Calculated properties

1. LaGe (lanthanum monogermanide) (Pnma, #62): DFT (PBEsol) electrical resistivity at 300 K 67 uOhm cm; vs experiment: resistivity = 67 μΩ cm (298 K)
2. VBiO5 (C2/c, #15), ε_biax = +1.5% in the (001) plane: r2SCAN50+SOC theoretical VBM–CBM gap 5.1 eV
3. CsNa2RhCl6 (R-3, #148): DFT-LDA mean atomic volume 28 Å3/atom
4. Ba2Al3Ag (R-3m, #166): DFT (PBEsol) lowest zone-center optical phonon frequency (negative if imaginary) 70.27 1/cm, basal-plane ρ_e-ph at 300 K 43.37 uOhm cm, e-ph resistivity at 300 K (I ∥ c) 36.60 uOhm cm, electron-phonon coupling parameter 0.590, electron MFP at 300 K 4.904 nm
5. ZnS (zinc monosulfide) (P6222, #180): rev-vdW-DF2 (remark: doubtful) mean nearest-neighbour distance 2.376 Å
6. LiSnAs (P3m1, #156): rev-vdW-DF2 mean atomic volume 24 Å3/atom
7. Ru3AlNi2 (P3m1, #156): r2SCAN meta-GGA (remark: without LO-TO splitting) maximum zone-center phonon frequency (no LO-TO splitting) 375 1/cm
8. Hg3NBr3 (Pm, #6): HISS+SOC theoretical minimum direct energy gap 1.839 eV, harmonic mean of the directional hole effective masses 0.844 m0
9. BaAuGe2 (R-3m): DFT (PBEsol) mean atomic volume 24 Å3/atom
10. Ru2Ga3 (I4/mmm, #139), uniaxial strain ε = +0.75% along [100]: DFT (PBEsol) DOS within ~0.2 eV of E_F 0.412 states/eV per atom, ΔE vs. the undeformed cell 0.536 meV atom⁻¹, applied uniaxial stress (σ > 0 for tension) 1.675 GPa
11. RuWO5 (Amm2, #38): PET-MAD-S 1.6 (machine-learned potential) mean atomic volume 13 Å3/atom
12. Ba2Co3IrAs4 (C222, #21): PET-OMat-S (machine-learned potential) (remark: doubtful: the cell and its end members may not have kept one structure) enthalpy of mixing ΔH_mix from the I4/mmm end members BaIr2As2 and BaCo2As2 1.698 meV atom⁻¹
13. Ca4ZnCdAs4 (Cm): rev-vdW-DF2 electron effective mass 0.12 m0
14. Ti3MoGe2 (P4/mmm, #123): r2SCAN meta-GGA electrical resistivity at 300 K 61 uOhm cm
15. beta-NaS (P63/mmc): LAK mean atomic volume 22 Å3/atom; vs experiment: NaS (R-3m): volume = 26.23 Å³/atom (diffraction)
16. Hf2Nb2CN3 (Cmmm, #65): MACE-MPA-0 (machine-learned potential) E_form -1.2 eV/atom